Computed values

Q: What does revPBE give for AlCo6Mo (space group P-6m2) (+1.6% biaxial strain in the (11-20) plane)?
A: The net spin moment is 0.6 Bohr magnetons per atom.

Task: estimate the PBE result for InAlO3 (space group P63/mmc) (remark: without LO-TO splitting).
Answer: highest Γ-point phonon frequency 738 cm⁻¹

Q: What does RPBE+D3 give for BiLiMg (space group P4/nmm)?
A: The DOS within ~0.2 eV of EF is 0.217 states/eV per atom.

Q: What does CHGNet 0.3.0 (machine-learned potential) give for B2 RuTi (space group Pm-3m)?
A: The volume is 15 Å³ per atom.
Experiment gives RuTi (Pm-3m) a volume of 14.47 Å³/atom (diffraction).

Q: What does PBEsol give for NbTaW (space group Amm2)?
A: The E_f is -0.1 eV/atom.

Q: What does MACE-MPA-0 (machine-learned potential) give for InN2Sc (space group P4/mmm)?
A: The incompressibility is 181 GPa.

Task: estimate the PET-OMat-S (machine-learned potential) result for Al2N7Sc5 (space group C2/m).
Answer: Voigt–Reuss–Hill shear modulus 144.2 GPa, Young's modulus E in the Hill approximation 351.1 GPa, νH 0.218, polycrystalline longitudinal sound velocity 9.795 km s⁻¹, isotropic aggregate VS 5.884 km s⁻¹ and Debye temperature derived from elastic moduli 878.5 K

Task: estimate the PBE result for iron (Fe) (space group Fm-3m) (remark: doubtful).
Answer: volume 10 Å³ per atom
Measurements on it find a volume of 11.58 Å³/atom (diffraction).

Task: estimate the HSE06 result for Sr2TiSnO6 (space group I4/m) (at 6 GPa).
Answer: computed minimum direct energy gap 5.061 eV

Q: What does PBEsol give for TaNbP2 (space group Pmm2) (+3.6% shear strain between [001] and [010])?
A: The average nearest-neighbour interatomic distance is 2.478 Å, the minimum first-shell coordination distance d_min of P is 2.477 Å and the maximum distance from P to its first-shell neighbors is 2.571 Å.

Q: What does SevenNet-l3i5 (machine-learned potential) give for Al2O6PbZn (space group P-6m2) (remark: without LO-TO splitting)?
A: The highest Γ-point phonon frequency is 701 cm⁻¹.

Q: What does SevenNet-l3i5 (machine-learned potential) give for GeN8Si5 (space group Pm) (-1.6% biaxial strain in the (100) plane)?
A: The volume is 11 Å³ per atom.

Q: What does revTPSS give for CSi5 (space group P-6m2) (+0.5% biaxial strain in the (0001) plane)?
A: The DOS within ~0.4 eV of EF is 0.127 states/eV per atom.

Q: What does PBE give for Sc2GaBi3 (space group P-6m2) (-0.75% biaxial strain in the (11-20) plane)?
A: The DOS within ~0.2 eV of EF is 0.648 states/eV per atom, the strain energy is 0.291 meV per atom and the mean biaxial stress (tension positive) is -0.262 GPa.

Q: What does optB88-vdW give for FeMnSe2 (space group P-3m1) (-2.4% uniaxial strain along [0001], other dimensions held)?
A: The net spin moment is 1.2 Bohr magnetons per atom.

Task: estimate the PET-OMat-S (machine-learned potential) result for MnCo7 (space group P4/mmm) (+4.5% uniaxial strain along [100], other dimensions held).
Answer: strain energy 13.82 meV per atom and uniaxial stress (+ tensile, − compressive) 8.939 GPa